Simulation summary

Within PET-OMat-S (machine-learned potential), rhombohedral KIn₂TiCl₆ [R3] (-1% uniaxial strain parallel to [1-100]) is found to have an energy relative to the unstrained structure of 0.030 meV per atom and a uniaxial stress (+ tensile, − compressive) of -0.056 GPa.
C30H20 [P-1] was studied in r2SCAN+D4 (remark: doubtful), where its electron band mass equals 5.32 m_e.
orthorhombic U₃O₈ (triuranium octaoxide) [Cmcm] was studied in PBEsol+U+SOC, where its magnetization M equals 0.12 Bohr magnetons per atom.
MnFe2Si3 [Cmmm] was studied in RPA@PBEsol (remark: doubtful: it includes the strain energy of another functional's geometry), where its formation energy per atom equals -0.20 eV per atom.
ZrCu4Ga [F-43m] was studied in r2SCAN-L, where its formation energy per atom equals -0.12 eV per atom.
orthorhombic Fe₅CoGa₂ [Pbam] was studied in BEEF-vdW, where its magnetization M equals 1.64 Bohr magnetons per atom.
MgNi2Ga [Pm-3m] was studied in r2SCAN+rVV10 (remark: doubtful), where its energy difference ΔE with respect to the Fm-3m ordered configuration equals 9.594 meV per atom.
Within TASK, cubic Ba₂UNiO₆ [Fm-3m] is found to have a maximum site-projected spin moment of 1.636 μ_B.
Within GGA-PBEsol, monoclinic CoIrGe₂ [P2₁] is found to have a formation energy per atom of -0.24 eV per atom.
trigonal SrNiSO₆ [P312] ((0001) biaxial strain, ε = +1%) was studied in r²SCAN, where its directionally averaged hole effective mass (harmonic mean) equals 2.616 m_e, its energy relative to the unstrained structure equals 2.120 meV per atom and its avg. in-plane stress (+ = tension) equals 3.263 GPa.
Within GW (G0W0 from r2SCAN), Mo2VReTe8 [Imm2] (-2% biaxial strain in the (010) plane) is found to have a calculated direct band gap of 1.202 eV.
Within SevenNet-l3i5 (machine-learned potential), PtAu [R-3m] is found to have a cell volume per atom of 16.8 Å3/atom.
Within MACE-MPA-0 (machine-learned potential), Ti2Ta2Ru2Co3Ni3 [Cm] is found to have a cell volume per atom of 13.4 Å3/atom.
trigonal TiPt₂S₂Se₄ [P3m1] (at 1 GPa) was studied in HSE06+D3(BJ), where its calculated E_gap equals 0.00 eV.
orthorhombic antimony triselenide was studied in rev-vdW-DF2, where its formation energy per atom equals -0.27 eV per atom. Experimentally, Sb2Se3 (Pnma) has a formation enthalpy of -127.9 kJ/mol, or -0.2651 eV/atom (powder, 298.15 K, direct-synthesis block calorimetry).
Within RS-DDH, monoclinic Cd₂Ge₃O₈ [C2/m] (+2.4% uniaxial strain parallel to [100]) is found to have a calculated direct band gap of 4.128 eV.
monoclinic Pb₂MgSn₃S₆ [C2/m] was studied in HSE06, where its calculated E_gap equals 0.77 eV.
Within GGA-PBEsol, Pb4SSe2Te [I-42m] is found to have a formation energy per atom of -0.23 eV per atom.
orthorhombic RbKC₂ [Pmm2] was studied in GGA-PBEsol, where its energy difference ΔE with respect to the Pmmn ordered configuration equals 32.03 meV per atom.
Within SOGGA11, Hf3Zr2NbN6 [P3m1] is found to have a cell volume per atom of 11.4 Å3/atom.
Within HSE06, hexagonal Ti₂NbRuN₄ [P-6m2] is found to have a cell volume per atom of 9.9 Å3/atom.
Within PBEsol+U+SOC, tetragonal CuAl₃P₂Se₂ [P-4m2] is found to have an electron band mass of 0.42 m_e.
tetragonal LaVO₄ (lanthanum vanadate) [I4₁/a] was studied in WC, where its calculated direct band gap equals 3.139 eV.
hexagonal Li₃N (lithium nitride) [P6/mmm] ((0001) biaxial strain, ε = +2%) was studied in LDA, where its cell volume per atom equals 11.2 Å3/atom. When unstrained Li3N (P6/mmm) is measured, the volume is 11.36 Å³/atom (diffraction).
Within WC, hexagonal W₂In₂C [P6₃/mmc] is found to have a DOS within ~0.2 eV of E_F of 0.519 states/eV per atom.
Within HSE06, scheelite-type KTcO4 [I41/a] (-0.8% biaxial strain in the (001) plane) is found to have a calculated direct band gap of 4.790 eV.
Within HISS, monoclinic CrMn₃P₄ [Pm] is found to have a DOS within ~0.2 eV of E_F of 0.305 states/eV per atom, a spin polarisation near the Fermi level of -31.70 % and a maximum site-projected spin moment of 2.866 μ_B.
tetragonal Cs₂CrClBr₅ [I4mm] (under biaxial strain of +2.4% in the (001) plane, other dimensions fixed) was studied in r²SCAN, where its ⟨d_NN⟩ equals 2.736 Å, its shortest Cr–neighbor distance in the first coordination shell equals 2.330 Å and its maximum first-shell Cr–neighbour separation r_max equals 2.536 Å.
monoclinic Pd₂Ni₃In₂ [C2/m] was studied in r²SCAN, where its unit-cell edge length a equals 8.595 Å, its length of lattice vector b equals 3.836 Å, its c lattice constant equals 6.160 Å, its mass per unit volume equals 10.21 g/cm^3, its ⟨d_NN⟩ equals 2.667 Å and its conventional unit-cell parameter β equals 97.88 degrees.
Within LDA, trigonal Rh₂Mg₃ [P-3m1] (remark: doubtful: it includes the strain energy of another functional's geometry) is found to have a formation energy per atom of -0.26 eV per atom.
monoclinic NbW₂Mo₄ [C2/m] was studied in v2-sregTM, where its DOS within ~0.2 eV of E_F equals 0.483 states/eV per atom.
Within PET-OMat-S (machine-learned potential), Y4ZnPdAu2Al8 [Cm] (+1.5% uniaxial strain along [001]) is found to have an energy relative to the unstrained structure of 1.740 meV per atom and a uniaxial stress (+ tensile, − compressive) of 1.924 GPa.